First-principles data

According to WC, TaNbV2O10 [No. 6] has a computed band gap of 1.44 eV.
According to r2SCAN, LaLuO3 [No. 167] has a reciprocal of the direction-averaged inverse hole effective mass of 0.971 m_e.
According to PET-OMat-S (machine-learned potential), GeSiO4 [P21] has an atomic volume of 15.5 Å³ per atom.
At the r2SCAN level, Pb4Zr2Sb2O13 [No. 44] (-2.4% [100] uniaxial strain) shows a conduction-band effective mass of 0.36 m_e.
According to PET-OMat-S (machine-learned potential), Ba2LaAg3O7 [Pmmm] has an atomic volume of 16.4 Å³ per atom.
According to PBE+D3(BJ), NbW3Se8 [No. 44] ((010) biaxial strain, ε = -2%) has a distance from selenium to the furthest atom in its first coordination sphere of 2.566 Å and an out-of-plane strain normal to (010) of 0.743 %.
At the MACE-MPA-0+D3(BJ) (machine-learned potential) level, Mg3Zn5O8 [No. 156] ((11-20) biaxial strain, ε = +2%) shows a total energy per atom referenced to zero strain of 5.487 meV atom⁻¹ and a direction-averaged in-plane stress σip (positive for tension) of 3.707 GPa.
At the r2SCAN level, AlSb [F-43m] shows an atomic volume of 29.6 Å³ per atom. When it is measured, the volume is 28.86 Å³/atom (diffraction).
According to MACE-MPA-0 (machine-learned potential), Fe5Rh4Cu [P4/m] has a lowest q = 0 optical phonon frequency ν_opt (minus sign if imaginary) of 81.63 1/cm.
According to HSE06, Ba2SrHf3O9 [P4/mmm] has a computed band gap of 5.17 eV.
According to PBE, InScZnO4 [R3m] has a conduction-band effective mass of 0.27 m_e.
According to PBE+U, Mg6MnZnO8 [No. 123] has an enthalpy of formation of -2.74 eV atom⁻¹.
At the PET-OMat-S (machine-learned potential) level, TaMo2N3 [No. 164] ((10-10) biaxial strain, ε = +0.75%) shows an atomic volume of 10.4 Å³ per atom.
At the HSEsol level, In7P5As2 [C2] (C2 order with 43% unlike pairs) shows a computed band gap of 0.95 eV.
According to PBEsol, In2GaAs3 [I-4m2] has an atomic volume of 26.3 Å³ per atom.
According to LDA, novgorodovaite (CaCH2O3Cl) ((001) biaxial strain, ε = -1%) (remark: doubtful) has a conduction-band effective mass of 3.17 m_e.
At the revPBE level, TiSiO4 [F-43m] shows a computed band gap of 4.12 eV.
At the MACE-MPA-0 (machine-learned potential) level, InAlNSb [R3m] (+2% biaxial strain in the (0001) plane) shows a total energy per atom referenced to zero strain of 4.311 meV atom⁻¹ and a direction-averaged in-plane stress σip (positive for tension) of 1.567 GPa.
At the GFN1-xTB (tight binding) level, GeSi3C4 [P3m1] (-0.75% uniaxial strain along [0001]) shows a conduction-band effective mass of 0.61 m_e.
According to rev-vdW-DF2, Ge2SSe [No. 11] (-0.75% [010] uniaxial strain) has a lattice parameter a of 4.388 Å, a cell length b of 3.760 Å, a length of lattice vector c of 10.75 Å, a density ρ of 4.800 g/cm³, a ⟨dNN⟩ of 2.494 Å and a minimum first-shell coordination distance d_min of Se of 2.578 Å.
At the PBE+D3(BJ) level, CdCl2 [P-4m2] shows an atomic volume of 28.4 Å³ per atom. Experimentally, CdCl2 (R-3m) has a volume of 24.94 Å³/atom (diffraction).
At the r²SCAN+D3(BJ)-ATM+SOC level, TaMo3 [No. 51] shows a DOS within ~0.4 eV of EF of 0.457 states/eV per atom.
According to PBE, Heusler LiAg2In has a DOS within ~0.2 eV of EF of 0.288 states/eV per atom and a ⟨vF⟩ of 12.25 10⁵ m/s.
According to r2SCAN, In6GaSbAs6 [No. 160] (under 1.5 GPa) has a (V − V0)/V0 of -2.455 %.